{"formula": "lithium manganese(III) oxide (LiMnO2)", "sg": "I4_1/a, tetragonal", "measured": "LiMnO2 (Pmmn): formation enthalpy -839.4 kJ/mol (powder, 300 K)", "xc": "r2SCAN+U", "formation enthalpy [eV/atom]": -2.16}
{"formula": "Ge2SiS6", "sg": "C2/c, monoclinic", "xc": "r2SCAN+rVV10", "formation enthalpy [eV/atom]": -0.51}
{"formula": "Mo2LiAsS3", "sg": "Pm, monoclinic", "xc": "r2SCAN+rVV10", "formation enthalpy [eV/atom]": -0.88}
{"formula": "Cs2Au2Sn", "sg": "I-42d", "xc": "r2SCAN", "formation enthalpy [eV/atom]": -0.43}